Simulation summary

r²SCAN predicts that V$_2$AuGe in I$\bar{4}$m2, #119 has a computed E$_{gap}$ of 0.0 eV.
r²SCAN predicts that SrSn$_2$As$_2$ in R$\bar{3}$m, #166 has a bulk modulus B of 44 GPa.
Measurements on NaFe4Sb12 (Im-3) find a band gap of 0 eV (a metal, no gap). r2SCAN+DMFT at 600 K with a fixed double counting, paramagnetic predicts that NaFe$_4$Sb$_{12}$ in P2/m, #10 has a DMFT gap in the paramagnetic phase of 0.0 eV, a largest DMFT instantaneous on-site magnetic moment (z component) of 1.94 μB and a DMFT long-time local moment along one axis in the paramagnetic state, maximum over sites of 1.03 μB.
r²SCAN gives Ba$_2$CuO$_2$(BO$_3$) in C2/m, #12 a mass per unit volume of 4.87 g cm⁻³, a formation energy with respect to competing phases of 66 meV atom⁻¹ and an atomisation energy per atom of 5.50 eV/atom.